DFT results

Hf3NbO8 in Pmm2 (-0.75% uniaxial strain along [001]) was studied in PET-OMAD-S (machine-learned potential), where its volume per atom equals 10.6 A^3/atom.
Within DFT (PBEsol), SnSi<sub>5</sub>C<sub>6</sub> in Cm is found to have a calculated VBM–CBM gap of 0.81 eV.
Na2LiScF6 in Fm-3m was studied in DFT (PBEsol), where its volume per atom equals 12.4 A^3/atom.
As measured, In0.5Al0.5P (alloy, F-43m) has a smallest direct gap of 2.69 eV (film, 5 K). Within B3PW91, ordered In<sub>0.5</sub>Al<sub>0.5</sub>P in P-4m2 (-3% uniaxial strain parallel to [001]) is found to have a calculated VBM–CBM gap of 2.84 eV.
Within PBE+U, MnSc<sub>2</sub>O<sub>4</sub> in P4/ncc is found to have an E<sub>f</sub> of -3.13 eV per atom.
Within GFN1-xTB (tight binding), ordered Ga<sub>1.5</sub>Al<sub>0.5</sub>O<sub>3</sub> in R3 (under biaxial strain of -1.5% in the (0001) plane) is found to have a strain energy of 4.497 meV/atom and a mean in-plane stress σ<sub>∥</sub> (positive = tensile) of -4.763 GPa.
Within DFT (PBE), ZnGePAs in I2<sub>1</sub>2<sub>1</sub>2<sub>1</sub> (-1% uniaxial strain parallel to [010]) is found to have an a-axis length of 5.613 Å, a lattice constant b of 5.587 Å, a cell length c of 11.16 Å, a crystallographic density D<sub>x</sub> of 4.631 g/cc, a mean NN distance of 2.401 Å and a shortest center-to-vertex distance in the Ge coordination polyhedron of 2.380 Å.
Within WC, LuLiCs<sub>2</sub>Cl<sub>6</sub> in R-3m is found to have an electron effective mass m* of 1.34 m₀.
AlB2 in P6/mmm was studied in revPBE, where its volume per atom equals 8.7 A^3/atom.
When LaN (rocksalt (B1), Fm-3m) is measured, the bulk modulus is 135 GPa (powder, 300 K, high-pressure XRD). lanthanum mononitride in Fm-3m (cell parameters taken from HoN) was studied in DFT (PBEsol), where its compression modulus equals 289 GPa.
Within PET-MAD-S 1.6 (machine-learned potential), Au4Pb2P3Sb in Cm (+2% uniaxial strain along [100]) is found to have a strain energy of 3.149 meV/atom and a uniaxial stress (tension positive) of 2.106 GPa.
Experimentally, unstrained SiC (β, F-43m) has a density of 3.16 g/cm³. 3C-SiC in F-43m (-1.5% biaxial strain in the (110) plane) was studied in DFT (PBEsol), where its crystallographic density D<sub>x</sub> equals 3.297 g/cc, its mean NN distance equals 1.865 Å, its shortest center-to-vertex distance in the C coordination polyhedron equals 1.865 Å, its largest C–ligand distance in the first coordination shell equals 1.879 Å and its strain perpendicular to the (110) plane equals 0.506 %.
Within GW (G0W0 from PBE), Ge<sub>5</sub>Si in P3m1 (P = 1 GPa) is found to have a calculated VBM–CBM gap of 0.68 eV.
A sheet of SnZnSe2 was studied in r2SCAN meta-GGA (remark: doubtful), where its conduction band minimum below the vacuum level equals 4.88 eV.
ordered W<sub>0.25</sub>Mo<sub>0.75</sub>S<sub>0.25</sub>Se<sub>1.75</sub> in P3m1 was studied in PBE+D3(BJ), where its calculated minimum direct band gap equals 0.931 eV.
Be<sub>4</sub>CdSSe<sub>4</sub> in Imm2 was studied in DFT (PBEsol), where its volume per atom equals 18.2 A^3/atom.